compound	space group	case	functional	heat of formation [eV atom⁻¹]	expt.
V4C2P	Cmcm	-	DFT (r2SCAN)	-0.72	-
Y4BS3	Cmmm, no. 65	-	DFT (PBEsol)	-1.73	-
Bi4Te	P-3m1, no. 164	-	DFT (PBEsol)	-0.08	-
luzonite Ga3AlAs4	P-43m	-	DFT (r2SCAN)	-0.49	-
palladium monoantimonide (PdSb)	I4/m, no. 87	treated as non-magnetic	DFT (r2SCAN)	-0.23	-
Bi7Te	Pnnm, no. 58	-	r²SCAN+rVV10	-0.03	-
Ti2O2N	Immm, no. 71	-	DFT (r2SCAN)	-2.77	-
Ag3Sb3Te2	P4/mmm	-	DFT (r2SCAN)	0.10	-
Bi4CuSnIr7Se11	R3, no. 146	-	r²SCAN+rVV10	-0.35	-
NaGe2As2	R-3m, no. 166	-	r²SCAN+rVV10	-0.21	-
Cu2Pd3O5	Cccm	-	r²SCAN+U	-0.75	-
Zr2MnNiPt2Sb3	Imm2	-	DFT (r2SCAN)	-0.79	-
Fe2BeSi3	P-3m1, no. 164	-	DFT (r2SCAN)	0.02	-
Rb6SrF8	Fm-3m	-	DFT (r2SCAN)	-3.12	-
Ti6Ni16Si7	Fm-3m, no. 225	-	DFT (r2SCAN)	-0.72	-
Ag3PSe4	P2_12_12, no. 18	-	r²SCAN+rVV10	-0.11	-
Ir2Si3S	P2_1, no. 4	-	HSEsol	-0.62	-
molybdenum(IV) selenide (MoSe2)	P-6m2, no. 187	-	r²SCAN+rVV10	-0.73	MoSe2 (P63/mmc): formation enthalpy = -234.2 kJ/mol (powder, 298.15 K, fluorine-combustion calorimetry)
(SF3)(BF4)	R3	-	HSEsol	-2.35	(SF3)(BF4) (phase not stated): formation enthalpy = -2025 kJ/mol, or -2.332 eV/atom (298 K)
Na2LiP7	P-1, no. 2	-	DFT (r2SCAN)	-0.39	-
AlBN2	I-42d	-	DFT (r2SCAN)	-1.23	-
SrLa2Bi2O2	I4/mmm, no. 139	-	DFT (r2SCAN)	-2.35	-
anti-CdI2-type argentous oxide	-	-	r²SCAN+rVV10	-0.08	Ag2O (Pn-3m): formation enthalpy = -30.56 kJ/mol, or -0.1056 eV/atom (298 K)
PrNiGe	Pnma, no. 62	-	DFT (r2SCAN)	-0.69	-
Sc2Pd4SnGe	P4/mmm	-	DFT (PBEsol)	-0.86	-
L10 PdCd	-	-	DFT (r2SCAN)	-0.46	-
A15 Nb3Si	-	-	DFT (r2SCAN)	-0.41	-
ZnBe2O3	I-4m2, no. 119	-	DFT (r2SCAN)	-2.44	-
tetragonal lead(II) tellurite	-	-	DFT (r2SCAN)	-1.20	-
Mg2TiAlB8	P6/mmm, no. 191	-	DFT (r2SCAN)	-0.40	-
copper(I) arsenide (Cu3As)	Pmmn, no. 59	-	DFT (r2SCAN)	0.06	Cu3As (phase not stated): formation enthalpy = -2.8 kcal/mol (298 K)
Ti3Be4Si4	Immm, no. 71	-	DFT (r2SCAN)	-0.35	-